Calculated properties

At the HSE06 level, ordered CaMg5Al0.5InGa0.5 [C2, #5] shows a volume of 24 Å³ per atom.

At the r2SCAN+rVV10 level, the point defect V_{Sr}⁰ (site 2 of 2) in FeSr4SbO8 [Cmmm, #65] (28-atom supercell) (remark: not the ground state) shows a net spin moment of the cell of 8 μB and a largest spin moment on one atom of 3.265 μB.

According to HSEsol, the point defect Al_{Ta} in tantala [Pmmn, #59] (doped with 6.25% aluminum) (remark: doubtful: the moment doesn't fit the electron count, so bands are partly filled on this k-mesh) has a calculated widest gap near the Fermi level of 1.925 eV, a calculated gap between filled and empty levels of 0.000 eV, a net spin moment of the cell of 1.519 μB and a largest spin moment on one atom of 0.842 μB. Measurements on undoped Ta2O5 (phase not stated) find a band gap of 3.85 eV (crystalline).

At the r²SCAN level, Mo3Ti5C2N2 [C2, #5] shows a density of states within about 0.4 eV of the Fermi level of 0.598 states/eV per atom.

At the MS-B86bl level, a slab cut parallel to the (001) plane of GaInCa3 (thickness ≈ 8 Å, indexed as {110} in the underlying tetragonal cell, Ba substituted for the outermost Ca) shows a density of states within about 0.2 eV of the Fermi level of 0.754 states/eV per atom.

At the r²SCAN level, PbPdTi [F-43m, #216] shows a calculated widest gap near the Fermi level of 0.436 eV and a calculated gap between filled and empty levels of 0.436 eV.

According to r²SCAN, AuLiH2(11-20) [R-3m, #166] (7.8 Å thick film) has an electron affinity of 3.5 eV.

According to r2SCAN+SOC, Cu5Sb(010) [C2/m, #12] (5.6 Å thick film) has a work function of 4.6 eV.

At the optB88-vdW level, a 2D slab of SnB2O3F2 [P31m, #157] (1L) (remark: doubtful: it includes the strain energy of another functional's geometry) shows a formation energy of -2.4 eV per atom.

According to PBEsol, the point defect Rh_{Ru} in rutile-type ruthenium(IV) oxide (1 of 8 replaced) has a substitution energy of 0.4 eV.

At the LDA level, the point defect Cu_{Zn} (site 1 of 2) in beta-zinc diphosphide [P21/c, #14] (1 of 8 replaced) shows a calculated widest gap near the Fermi level of 0.484 eV and a calculated gap between filled and empty levels of 0.000 eV. In the lab, undoped ZnP2 (P21/c) shows a band gap of 1.6 eV (a direct gap, at an unstated temperature, from exciton absorption spectra).

According to HSE06, the point defect V_{Ni}⁰ (8-fold site) in Ga6Ni4Y [P-6m2, #187] (pure-element reservoirs, 33-atom supercell) (remark: doubtful: it includes the strain energy of another functional's geometry) has a formation energy of 1.3 eV.

According to r²SCAN, Sn substituting for Ge (next to 4 Si) in SiGe [Imm2] (1 in 16) has a lattice constant a of 7.894 Å, a lattice constant b of 7.896 Å, a lattice constant c of 11.13 Å, a mean distance from the doped site to its 4 nearest neighbours of 2.537 Å and a change in volume per atom of 1.633 %.

According to GW (G₀W₀@r2SCAN), the (110) surface of Zn2SnO4 [Cmmm] (14.4 Å film) has a calculated smallest direct gap of 3.491 eV.

According to PBEsol, the point defect Se_{S} (next to 4 Cd) in ordered Cd0.8Zn0.2S0.8Te0.2 [I-4m2, #119] (1 of 12 replaced) has a substitution energy of 0.2 eV.

At the HSE06 level, O substituting for F in SrY2F8 [P4/mmm] (1 in 24) shows a lattice constant a of 5.397 Å, a lattice constant c of 5.898 Å, a mean distance from the doped site to its 8 nearest neighbours of 2.570 Å and a change in volume per atom of 0.551 %.